According to DFT (PBE), ordered InGa0.5Al0.5O3 (R3) ((0001) biaxial strain, ε = +0.8%) has a strain perpendicular to the (0001) plane of -0.608 %.

At the DFT (PBEsol) level, PtNiGeSi (Pm) (+3% biaxial strain in the (100) plane) shows an electronic DOS in a window of about ±0.2 eV centered on the Fermi energy of 0.311 states/eV per atom, an E_strain of 17.63 meV per atom and an average in-plane normal stress (+ tensile, − compressive) of 6.146 GPa.

Experiment gives Al (Fm-3m) a volume of 16.41 Å³/atom (diffraction). According to DFT (r2SCAN), Al has a V/N of 15.9 A^3/atom.

At the DFT (PBE) level, NbW3S2Se6 (Cm) ((001) biaxial strain, ε = -0.8%) (remark: doubtful: the average over energy may be far from the value at the Fermi level itself, and can even change the other way) shows an electronic DOS in a window of about ±0.4 eV centered on the Fermi energy of 0.270 states/eV per atom.

According to DFT (PBE), TaV2MoS6 (R3) (remark: doubtful) has a V/N of 17.4 A^3/atom.

At the WC level, La2CoCuSb4 (P-4m2) ((001) biaxial strain, ε = -0.75%) (remark: doubtful) shows a largest local magnetic moment (spin contribution) of 0.907 μ_B.

According to DFT (r2SCAN), LiPF6 (R-3) has a V/N of 10.7 A^3/atom.

At the DFT (r2SCAN) level, Ag2SO4 (Fddd) (in the Na2SO4 lattice) (remark: doubtful) shows a mh* (harmonic average over directions) of 2.140 m₀.

According to TPSS, VMoZn6 (P4/mmm) has an electronic DOS in a window of about ±0.2 eV centered on the Fermi energy of 0.312 states/eV per atom.

At the DFT (LDA) level, Ag3In3SnSb (Pm) ((010) biaxial strain, ε = -2.4%) shows an electronic DOS in a window of about ±0.2 eV centered on the Fermi energy of 0.339 states/eV per atom, an E_strain of 4.732 meV per atom and an average in-plane normal stress (+ tensile, − compressive) of -1.599 GPa.

According to DFT (PBE), HfS (Fm-3m) has an electronic DOS in a window of about ±0.2 eV centered on the Fermi energy of 0.585 states/eV per atom, a mean Fermi speed of 8.527 10⁵ m/s, a modulus of rigidity (Hill average) of 47.65 GPa, an isotropic Young's modulus in the Voigt–Reuss–Hill (VRH) scheme of 129.2 GPa, a structural energy difference relative to the P-6m2 form of 394.7 meV per atom and a polycrystalline Poisson's ratio ν (Hill average) of 0.356.

According to DFT (PBE), α-quartz SiO2 (P3221) (+2% biaxial strain in the (0001) plane) has a strain perpendicular to the (0001) plane of -0.445 %.

At the MACE-MPA-0 (machine-learned potential) level, TiTaGe2Si2 (F222) (biaxially strained by +1.6% in the (001) plane, cell otherwise fixed) shows an E_strain of 9.630 meV per atom and an average in-plane normal stress (+ tensile, − compressive) of 6.072 GPa.

Measurements on MgSiN2 (wurtzite-type superstructure, orthorhombic, Pna21) find a band gap of 5.6 eV (powder, X-ray absorption and emission spectroscopy). According to DFT (PBEsol), chalcopyrite MgSiN2 has a theoretical band gap of 3.36 eV.

According to SevenNet-0 (machine-learned potential), Pb3SnRu2O9 (P4/mmm) ((110) biaxial strain, ε = +1.5%) has an E_strain of 3.908 meV per atom and an average in-plane normal stress (+ tensile, − compressive) of 3.137 GPa.

In experiments on Mo (Im-3m), the bulk modulus is 272.5 GPa (298 K, isothermal). According to DFT (PBE), Mo has a bulk modulus B of 258 GPa.

According to DFT (LDA), Sr2TiRuO6 (P4/mmm) (biaxially strained by +1.5% in the (001) plane, cell otherwise fixed) has an electronic DOS in a window of about ±0.2 eV centered on the Fermi energy of 0.375 states/eV per atom.

At the optB88-vdW level, PtSi2C2Sn (Imm2) shows a theoretical band gap of 0.00 eV.

According to DFT (PBEsol), Ge7C (P3m1) (-1.6% biaxial strain in the (0001) plane) (remark: doubtful: the k-mesh, or the interpolation on it, may be too coarse) has an electronic DOS in a window of about ±0.2 eV centered on the Fermi energy of 0.122 states/eV per atom.

According to DFT (PBE), Sc2Ru3Pd3C2 (P-4m2) (remark: without LO-TO splitting) has an ω_max(Γ) of 604 cm-1.

According to DFT (PBEsol), Mn2AlAs3 (P-6m2) (at 6 GPa) (remark: doubtful: the run may have ended in a false, metastable or unconverged electronic or spin state) has a relative volume variation of -6.379 %.

According to DFT (PBEsol), Ge3Sn (C2/m) (+3% shear strain between [001] and [010]) has an average nearest-neighbor distance ⟨dNN⟩ of 2.506 Å, a smallest first-neighbour distance of germanium of 2.441 Å and a maximum distance from Ge to its first-shell neighbors of 2.623 Å.

According to rSCAN, IrCo2Cu2Al10 (P4mm) ((001) biaxial strain, ε = +3%) has an electronic DOS in a window of about ±0.4 eV centered on the Fermi energy of 0.401 states/eV per atom.

According to PET-OMAD-S (machine-learned potential), ordered Ge1.5Si1.5N4 (Cc) (biaxially strained by +2.4% in the (001) plane, cell otherwise fixed) has an E_strain of 18.50 meV per atom and an average in-plane normal stress (+ tensile, − compressive) of 10.38 GPa.